Calculations on Ta2TiVC4 in C2/m (+1.2% uniaxial strain along [010]) with DFT-PBE yield an atomic volume of 10.5 Å3/atom.
With PBE+D3(BJ), we obtain for TaReS4 in P-6m2 an atomic volume of 17.9 Å3/atom.
Calculations on monoclinic InGaAlAs3 in Cm, No. 8 with DFT-PBEsol yield an atomic volume of 24.4 Å3/atom.
With PBE+D3(BJ), we obtain for W2MoTaS8 in P3m1 an atomic volume of 17.7 Å3/atom.
As measured, unstrained KFeCl3 (Pnma) has a volume of 23.71 Å³/atom (diffraction). Calculations on KFeCl3 in Pnma (-1.5% biaxial strain in the (010) plane) with DFT-PBEsol yield an atomic volume of 22.3 Å3/atom.
With DFT-r2SCAN, we obtain for trigonal MgAl2CGe in P3m1, No. 156 an atomic volume of 15.3 Å3/atom.
Calculations on monoclinic Hf2TiNbO8 in P2/m, No. 10 with SevenNet-l3i5 (machine-learned potential) yield an atomic volume of 12.1 Å3/atom.
Calculations on monoclinic TiGeSi in C2/c, No. 15 (+1.5% uniaxial strain along [100]) with PET-OMAD-S (machine-learned potential) yield an atomic volume of 14.8 Å3/atom.
With DFT-PBEsol, we obtain for hexagonal Y3Ni13B2 in P6/mmm, No. 191 (+1% biaxial strain in the (0001) plane) an atomic volume of 12.5 Å3/atom.
Calculations on monoclinic ordered GeSe0.75Te0.25 in Pm, No. 6 with rev-vdW-DF2 yield an atomic volume of 24.9 Å3/atom.
Calculations on cubic MoGe in P2_13, No. 198 with DFT-PBE yield an atomic volume of 15.6 Å3/atom.
Measurements on KCdCO3F (P-6m2) find a volume of 14.44 Å³/atom (293 K, diffraction). Calculations on hexagonal KCdCO3F in P-6m2, No. 187 with DFT-r2SCAN yield an atomic volume of 13.9 Å3/atom.
With DFT-r2SCAN, we obtain for monoclinic ordered CdS0.75Se0.25 in C2/m, No. 12 an atomic volume of 21.0 Å3/atom.
Calculations on Li14MnCoO9 in P3 with PBE+U yield an atomic volume of 9.5 Å3/atom.
With MACE-MPA-0+D3(BJ) (machine-learned potential), we obtain for tetragonal ordered Mg0.75Zn0.25O in P4/mmm, No. 123 (at 5 GPa) an atomic volume of 9.2 Å3/atom.
In the lab, ScCuS2 (P3m1) shows a volume of 18.40 Å³/atom (diffraction). With PBE+U, we obtain for trigonal ScCuS2 in P3m1, No. 156 an atomic volume of 18.9 Å3/atom.
Calculations on tetragonal WTi2 in I4/mmm, No. 139 (-1.5% biaxial strain in the (001) plane) with DFT-PBEsol yield an atomic volume of 15.8 Å3/atom.
Calculations on orthorhombic In4GaP4As in Imm2, No. 44 with MACE-MPA-0 (machine-learned potential) yield an atomic volume of 26.0 Å3/atom.
Calculations on hexagonal Tl3ClBr2 in P-6m2, No. 187 (-1.2% biaxial strain in the (0001) plane) with DFT-PBE yield an atomic volume of 36.8 Å3/atom.
Calculations on SnSrHf2O6 in Amm2 with vdW-DF yield an atomic volume of 14.8 Å3/atom.
Calculations on orthorhombic IrNiSi2 in Pmn2_1, No. 31 with SevenNet-0 (machine-learned potential) (remark: doubtful: it relaxed to a cell whose proportions differ from the given one's by over 8%) yield an atomic volume of 13.4 Å3/atom.
Calculations on tetragonal Lu2ScAlO6 in I4/m, No. 87 with SevenNet-0 (machine-learned potential) yield an atomic volume of 11.1 Å3/atom.
Calculations on hexagonal CaNi5 in P6/mmm, No. 191 with PET-OMat-S (machine-learned potential) yield an atomic volume of 13.6 Å3/atom.
Calculations on cubic RbOs2S6 in Fd-3m, No. 227 with r²SCAN+rVV10 yield an atomic volume of 23.8 Å3/atom.